Calculated properties

niobium mononitride (NbN) [Amm2, orthorhombic], (10-10) biaxial strain, ε∥ = -1.2% / PBE / a: 2.846 Å / unit-cell parameter b: 2.924 Å / lattice constant c: 5.163 Å
ZnCdCa [Ima2, orthorhombic], substitutional Au impurity at the Cd site (Au(Cd)), doped with 25% gold / PBE / a: 4.724 Å / unit-cell parameter b: 7.998 Å / lattice constant c: 7.485 Å / average nearest-neighbor distance at the 10-coordinate dopant site: 3.094 Å / atomic volume change ΔΩ/Ω0: -2.332 %
AlGa2In2As5 [R3m, rhombohedral] / PBE / a: 4.184 Å / lattice constant c: 51.43 Å
CuPt-type In0.5Ga0.5P / PBE / a: 4.053 Å / lattice constant c: 19.93 Å / volumetric mass density: 4.331 g/cm3 / avg. NN distance rNN: 2.434 Å / shortest interatomic contact: 2.378 Å
HfTiO4 [P21212], Zr substituting for Hf, 1 in 4 / r2SCAN / a: 4.710 Å / unit-cell parameter b: 5.087 Å / lattice constant c: 5.630 Å / average nearest-neighbor distance at the 6-coordinate dopant site: 2.097 Å / atomic volume change ΔΩ/Ω0: 0.469 %
In6P4SbAs [P2], Sn substituting for In (next to 1 As, 2 P and 1 Sb), 1 in 12 / r2SCAN / a: 6.082 Å / unit-cell parameter b: 6.081 Å / lattice constant c: 9.563 Å / average nearest-neighbor distance at the 4-coordinate dopant site: 2.680 Å / atomic volume change ΔΩ/Ω0: 1.184 %
NbNaS2 [P63/mmc, hexagonal], substitutional Mg impurity at the Na site (Mg(Na)), substitution level 1/8 / r2SCAN / a: 3.408 Å / lattice constant c: 14.02 Å / average nearest-neighbor distance at the 6-coordinate dopant site: 2.704 Å / atomic volume change ΔΩ/Ω0: -0.937 %
ordered Ge0.5Si0.5O2 [Cmmm, orthorhombic] / PBE / a: 6.129 Å / unit-cell parameter b: 6.203 Å / lattice constant c: 2.798 Å
niobium phosphide (NbP) [P63/mmc, hexagonal] / PBEsol / a: 3.273 Å / lattice constant c: 6.690 Å
In5GaAs6 [Cm] / r2SCAN / a: 18.59 Å / unit-cell parameter b: 4.269 Å / lattice constant c: 8.545 Å / volumetric mass density: 5.501 g/cm3 / avg. NN distance rNN: 2.581 Å / lattice angle β of the conventional cell: 103.3 deg
Al2Ga3InP6 [Pmm2, orthorhombic] / PBEsol / a: 3.901 Å / unit-cell parameter b: 11.71 Å / lattice constant c: 5.524 Å
matlockite-type BaFCl [P4/nmm, tetragonal], substitutional O impurity at the F site (O(F)), doped with 12.5% oxygen / r2SCAN / a: 4.429 Å / lattice constant c: 7.177 Å / average nearest-neighbor distance at the 4-coordinate dopant site: 2.675 Å / atomic volume change ΔΩ/Ω0: 0.568 %
NiPtIr2Si4 [Pm, monoclinic], substitutional Ga impurity at the Si site (Ga(Si)) (site 4 of 4), doped with 12.5% gallium / PBE / a: 5.460 Å / unit-cell parameter b: 3.460 Å / lattice constant c: 6.102 Å / average nearest-neighbor distance at the 8-coordinate dopant site: 2.633 Å / atomic volume change ΔΩ/Ω0: 1.264 %
ordered Sc0.8Al0.2N [C2/m, monoclinic] / PBEsol / a: 10.30 Å / unit-cell parameter b: 3.111 Å / lattice constant c: 7.618 Å / volumetric mass density: 4.312 g/cm3 / avg. NN distance rNN: 2.171 Å / lattice angle β of the conventional cell: 119.2 deg
Pt2Ti2GeSi [R3m, rhombohedral] / r2SCAN / a: 4.175 Å / lattice constant c: 20.48 Å
Al4PAs2Sb [P3m1] / r2SCAN / a: 4.054 Å / lattice constant c: 13.38 Å
IGZO (InGaZnO4) [R3m, rhombohedral], substitutional Al impurity at the Zn site (Al(Zn)), substitution level 1/4 / PBEsol / a: 3.328 Å / lattice constant c: 25.68 Å / average nearest-neighbor distance at the 4-coordinate dopant site: 1.826 Å / atomic volume change ΔΩ/Ω0: 0.145 %
rock-salt PbTe [Fm-3m] / PBE / a: 6.563 Å / volumetric mass density: 7.868 g/cm3 / avg. NN distance rNN: 3.281 Å / mean separation ⟨d⟩ between lead and its 6 closest neighbors: 3.281 Å [experimental value: a = 6.46 Å (cubic, 298 K), density = 8.2459 g/cm³ (cubic)]
Hf4C3N [P4/mmm, tetragonal], substitutional B impurity at the N site (B(N)), 1-in-4 doping, with +1.6% equibiaxial strain parallel to (001) / PBE / a: 4.693 Å / lattice constant c: 4.616 Å / average nearest-neighbor distance at the 6-coordinate dopant site: 2.349 Å / atomic volume change ΔΩ/Ω0: 0.594 %
lautite (CuAsS), substitutional Te impurity at the S site (Te(S)), substitution level 1/8 / r2SCAN / a: 11.46 Å / unit-cell parameter b: 3.819 Å / lattice constant c: 5.459 Å / average nearest-neighbor distance at the 4-coordinate dopant site: 2.549 Å / atomic volume change ΔΩ/Ω0: 3.258 %
GaAl3N4 [Pmc21], Zn substituting for Al (site 1 of 3), 1 in 12 / PBE / a: 3.155 Å / unit-cell parameter b: 10.98 Å / lattice constant c: 5.095 Å / average nearest-neighbor distance at the 4-coordinate dopant site: 2.027 Å / atomic volume change ΔΩ/Ω0: 1.052 %
Nb [Im-3m] / PBEsol / a: 3.265 Å / volumetric mass density: 8.863 g/cm3 / avg. NN distance rNN: 2.828 Å / shortest interatomic contact: 2.828 Å [experimental value: a = 3.3 Å (body-centred cubic, 300 K, X-ray diffraction), density = 8.57 g/cm³ (cubic, 298 K)]
ordered Mg0.6Zn0.4O [R-3m, rhombohedral] / PBEsol / a: 3.000 Å / lattice constant c: 36.53 Å
SnSi7 [P3m1], Ga substituting for Si (site 1 of 7), 1 in 28 / PBEsol / a: 3.907 Å / lattice constant c: 13.08 Å / average nearest-neighbor distance at the 4-coordinate dopant site: 2.390 Å / atomic volume change ΔΩ/Ω0: 0.315 %